We ran MACE-MPA-0+D3(BJ) (machine-learned potential) on Cd4HgSe5 (cadmium mercury selenide) (P3m1) (P3m1 order with 10% unlike pairs) and found that its energy of formation is -0.5 eV per atom.
We ran PBE on GdNbO4 (gadolinium niobium oxide) (Cmmm) and found that its energy of formation is -3.0 eV per atom.
When SnSi7C8 (P3m1) (+3% shear strain between [0001] and [1-100]) is calculated with GFN1-xTB (tight binding), the energy relative to the unstrained cell is 3.225 meV/atom and the shear stress is 2.996 GPa.
When cubic CdKF3 (Pm-3m) is calculated with PBE, the mean electron mass is 0.45 electron masses.
We ran r²SCAN on gamma-CuTi-type AgTi (-0.8% biaxial strain in the (110) plane) and found that its theoretical band gap is 0.0 eV.
When CuCrO2 (copper chromium oxide) (R-3m) (at 6 GPa) is calculated with rigid-ion Morse (force field) (remark: doubtful: it relaxed to a cell whose proportions differ from the given one's by over 8%), the volume is 12 Å³ per atom. As measured, CuCrO2 (R-3m) at ambient pressure has a volume of 10.91 Å³/atom (diffraction).
We ran LDA on Al2PAs (P3m1) (+1.5% uniaxial strain along [11-20]) (remark: without LO-TO splitting) and found that its top optical phonon is 462 cm⁻¹.
We ran PET-MAD-S 1.6 (machine-learned potential) on Ba4BiAsSb2O12 (I4/mmm) (+2% uniaxial strain along [001]) and found that its energy relative to the unstrained cell is 2.485 meV/atom and its uniaxial stress, positive in tension is 2.527 GPa.